In experiments on CuCN2 (Cmcm), a = 2.992, b = 6.178, c = 9.4 Å (diffraction, on the paper's own axes). Calculations on copper carbodiimide (CuCN2) [Cmcm] with DFT-PBEsol yield a density of 4.342 g/cm³, a mean distance to the nearest neighbour of 1.455 Å, a lattice constant a of 3.138 Å, a lattice constant b of 5.449 Å, a lattice constant c of 9.265 Å and a mean distance from the Cu site to its 6 nearest neighbours of 2.110 Å. With r2SCAN+D3(BJ), we obtain for ordered Mg0.5Zn0.5Se [Pna21] (remark: doubtful: it includes the strain energy of another functional's geometry) a formation energy of -1.13 eV per atom. With r2SCAN+rVV10, we obtain for YPtAuAg [I-4m2] a density of states within about 0.2 eV of the Fermi level of 0.413 states/eV per atom and a mean Fermi velocity of 5.399 10⁵ m/s. With DFT-r2SCAN, we obtain for Zr2SbS [R3m] a phonon-limited resistivity at 300 K of 38.0 μΩ cm. With MS-B86bl, we obtain for Hf2Ir6Pt3Zr [C2/m] ((001) in-plane biaxial strain of -1.5%) a density of states within about 0.4 eV of the Fermi level of 0.452 states/eV per atom, an energy relative to the unstrained cell of 15.01 meV/atom and a mean in-plane stress, positive in tension of -10.79 GPa. Calculations on Y2SbTe [P4/mmm] with DFT-PBEsol yield a formation energy of -1.34 eV per atom. With DFT (LDA), we obtain for MgO6Sc2Sn [R3] a volume of 11.2 Å³ per atom. Experimentally, IrO2 (P42/mnm) has a volume of 10.68 Å³/atom (diffraction). Calculations on rutile-type iridium oxide with SCAN+rVV10 yield a volume of 10.6 Å³ per atom. When unstrained TiSi2 (face-centred orthorhombic, Fddd) is measured, the band gap is 0 eV (a metal, no gap). With DFT (LDA), we obtain for C54-titanium disilicide ((001) in-plane biaxial strain of -3.6%) a calculated band gap of 0.00 eV. Calculations on HLuSe [P-6m2] with DFT-r2SCAN yield a mean electronic relative permittivity of 8.208 and a long-wavelength refractive index (mean over directions) of 2.865. With PET-OMAD-S (machine-learned potential), we obtain for Al4NiY3 [Im-3m] a shear modulus (Hill average) of 30.08 GPa, a Young's modulus (Hill average) of 78.82 GPa, a highest zone-centre vibration of the computed cell of 314.5 cm⁻¹ and a Poisson's ratio (Hill average) of 0.310. Calculations on Si6TiZr2 [C222] with DFT-PBEsol yield a lowest optical phonon at the zone centre (negative if imaginary) of 130.6 cm⁻¹, an electron-phonon coupling constant λ of 0.424 and an electrons' mean free path at 300 K of 6.718 nm. With HSE06+D3(BJ), we obtain for In2IBr [P-1] (remark: doubtful: it relaxed to a cell whose proportions differ from the given one's by over 8%) a calculated smallest direct gap of 0.231 eV and a hole mass (harmonic mean over directions) of 0.036 m_e. Calculations on Ca4SeTe3 [Cmmm] with DFT-PBEsol yield a lowest optical phonon at the zone centre (negative if imaginary) of 58.64 cm⁻¹, a mean electronic relative permittivity of 6.669 and a long-wavelength refractive index (mean over directions) of 2.582. With TM, we obtain for RbLiMgS2 [I-4m2] a formation energy of -1.46 eV per atom. Calculations on AuLiLu2O2Te2 [P-4m2] with DFT (LDA) yield a formation energy of -2.10 eV per atom. With DFT (LDA), we obtain for Pb2S3SeZn2 [Pm] a calculated band gap of 1.46 eV. With HSEsol+SOC, we obtain for MoTa2 [Cmcm] a density of states within about 0.2 eV of the Fermi level of 0.629 states/eV per atom. In the lab, NiTa2 (I4/mcm) shows a volume of 15.55 Å³/atom (diffraction). Calculations on CuAl2-type NiTa2 with vdW-DF yield a volume of 16.1 Å³ per atom. Measurements on LaRuSn3 (Pm-3n) find a volume of 23.34 Å³/atom (diffraction). Calculations on LaRuSn3 [I4mm] with DFT-r2SCAN yield a volume of 25.2 Å³ per atom. Calculations on As2S3Sb2Se3 [R3m] with TM yield a calculated smallest direct gap of 0.521 eV. With rMS-RPBEl, we obtain for PtSi2 [Fm-3m] (remark: doubtful) a mean Fermi velocity of 7.208 10⁵ m/s. Calculations on InTaSe4 [P2/c] with SevenNet-l3i5 (machine-learned potential) (remark: without LO-TO splitting) yield a highest zone-center phonon of 220 cm⁻¹. With DFT-HSE06, we obtain for Mg2Y3Zn [P-3m1] a bulk modulus of 48 GPa. As measured, unstrained In2S3 (R-3c) has a volume of 21.83 Å³/atom (diffraction). With SevenNet-l3i5 (machine-learned potential), we obtain for In2S3 [Imm2] (+2% uniaxial strain along [100]) a volume of 28.2 Å³ per atom. With WC, we obtain for CdCu2S2SnTe2 [Fmm2] a calculated band gap of 0.00 eV. With PET-MAD-S 1.6+D3(BJ) (machine-learned potential), we obtain for Al2Ga2SeTe5 [P1] a formation energy of -0.53 eV per atom. With DFT-r2SCAN, we obtain for AlB4Mg [Immm] a formation energy of -0.15 eV per atom. With TM, we obtain for Co3NiRh2 [C2/m] a magnetic moment of 1.25 μB per atom. With PET-OMAD-S (machine-learned potential), we obtain for CN2NbTa2 [Pm] a bulk modulus of 283 GPa. Calculations on La2Ti2O7 [C2/m] with DFT-PBEsol (remark: without LO-TO splitting) yield a highest zone-center phonon of 835 cm⁻¹. Calculations on La2O [P63mc] with DFT-PBEsol yield a volume of 24.5 Å³ per atom.